Se2O5 (P21/c): theory against experiment

Formation energy. Calculations give -0.575 eV/atom with r2SCAN+rVV10, -0.489 eV/atom with HSE06+D3 and -0.566 eV/atom with r2SCAN+D4. In the lab it is -97.6 kcal/mol, or -0.605 eV/atom (formation enthalpy, 298 K), -414.6 kJ/mol, or -0.6139 eV/atom (formation enthalpy, 298.15 K, solution calorimetry) and -408.4 kJ/mol, or -0.6047 eV/atom (formation enthalpy).

Volume. Calculations give 15.16 Å³/atom with r2SCAN+rVV10, 15.36 Å³/atom with r2SCAN+D4 and 15.17 Å³/atom with HSE06+D3. Experiment gives 15.85 Å³/atom (diffraction).